crystal & symmetry & case & theory & atomic volume [Å³ per atom] & lab value \\
\hline
BaZnGa2Si & I-4m2 & - & SevenNet-0 (machine-learned potential) & 22.4 & - \\
rhombohedral NaAg2ScCl6 & No. 148 & uniaxially strained by -1% along [1-100] & HSE06 hybrid DFT & 24.5 & - \\
ScSbSe & P4/nmm & +1.5% uniaxial strain along [001] & DFT (PBEsol) & 23.4 & - \\
orthorhombic CaCu & No. 63 & - & HSE06 hybrid DFT & 24.8 & - \\
tetragonal Ba2TiS2Se2 & No. 139 & - & r2SCAN meta-GGA & 27.0 & - \\
trigonal tellurium & No. 152 & at 0.5 GPa & r2SCAN meta-GGA & 35.0 & Te (P3221) at ambient pressure: volume 33.77 Å³/atom (diffraction) \\
monoclinic Y6AsPS4 & No. 12 & - & HSE06 hybrid DFT & 21.8 & - \\
CsKLiP & R3m & - & PET-OMat-S (machine-learned potential) & 38.5 & - \\
tetragonal CsRbK2S2 & No. 99 & - & r²SCAN+D3(BJ) & 33.8 & - \\
trigonal sodium tellurate(IV) & No. 150 & - & MACE-MPA-0 (machine-learned potential) & 16.0 & Na2TeO3 (P21/c): volume 14.67 Å³/atom (diffraction) \\
tetragonal MgPdAu6 & No. 139 & - & PET-OMat-S (machine-learned potential) & 17.5 & - \\
tetragonal BaMg2Ge2 & No. 139 & - & HSE03+SOC & 24.8 & volume 24.71 Å³/atom (diffraction) \\